Computed values

Within HSE, Pb4RhSb3O13 (space group R3m) is found to have a computed minimum vertical gap between the valence and conduction bands of 1.38 eV and a computed band gap with SOC of 1.20 eV. Within HSE, marcasite FeS2 (space group Pnnm) is found to have a computed minimum vertical gap between the valence and conduction bands of 2.91 eV. CaGdAlO4 (space group I4mm) was studied in HSE, where its computed minimum vertical gap between the valence and conduction bands equals 4.98 eV and its computed band gap with SOC equals 4.98 eV. In the lab, CaGdAlO4 (I4/mmm) shows a band gap of 4.5 eV (single crystal). α-PbBiVO5 was studied in HSE, where its computed minimum vertical gap between the valence and conduction bands equals 4.16 eV, its mass per unit volume equals 6.69 g/cm³ and its energy relative to competing phases equals -13 meV/atom. Within HSE, marcasite-type RuSb2 (space group Pnnm) is found to have a computed minimum vertical gap between the valence and conduction bands of 0.90 eV. In experiments on RuSb2 (Pnnm), the smallest direct gap is 0.79 eV (orthorhombic marcasite-type, single crystal, along c, infrared reflectivity). Within HSEsol, Cs3P2 (space group C2/c) is found to have a computed minimum vertical gap between the valence and conduction bands of 0.36 eV, a mass per unit volume of 4.15 g/cm³ and an energy relative to competing phases of 20 meV/atom. NiV4S8 (space group C2/m) was studied in r²SCAN, where its computed minimum vertical gap between the valence and conduction bands equals 0.27 eV. Within HSE, Ag2MgSnS4 (space group P-42m) is found to have a computed minimum vertical gap between the valence and conduction bands of 1.60 eV and a computed band gap with SOC of 1.58 eV. Within HSE, SrCaCd2O4 (space group Cmmm) is found to have a computed minimum vertical gap between the valence and conduction bands of 1.54 eV and a computed band gap with SOC of 1.53 eV. Within HSE, Cd2SiS4 (space group I-4) is found to have a computed minimum vertical gap between the valence and conduction bands of 3.42 eV. Within HSE, Sc3Ga5O12 (space group Ia-3d) is found to have a computed minimum vertical gap between the valence and conduction bands of 5.45 eV and a computed band gap with SOC of 5.44 eV. LaMoO4 (space group C2/c) was studied in r²SCANh, where its computed minimum vertical gap between the valence and conduction bands equals 1.08 eV, its mass per unit volume equals 6.05 g/cm³ and its energy relative to competing phases equals 11 meV/atom. ZrTeSe (space group P2_1/m) was studied in HSE, where its computed minimum vertical gap between the valence and conduction bands equals 0.57 eV, its computed band gap with SOC equals 0.11 eV, its mass per unit volume equals 5.24 g/cm³ and its energy relative to competing phases equals 2 meV/atom. Within HSE, Na2CdSnS4 (space group I-4) is found to have a computed minimum vertical gap between the valence and conduction bands of 3.07 eV, a mass per unit volume of 3.11 g/cm³ and an energy relative to competing phases of 0 meV/atom. Within r²SCAN+U, BaW2O6 (space group C2/m) is found to have a computed minimum vertical gap between the valence and conduction bands of 1.91 eV and a computed band gap with SOC of 1.84 eV. orthorhombic MgGeN2 (space group Pna21) was studied in HSE, where its computed minimum vertical gap between the valence and conduction bands equals 4.18 eV. When MgGeN2 (Pna21) is measured, the band gap is 4.28 eV (film, optical transmittance).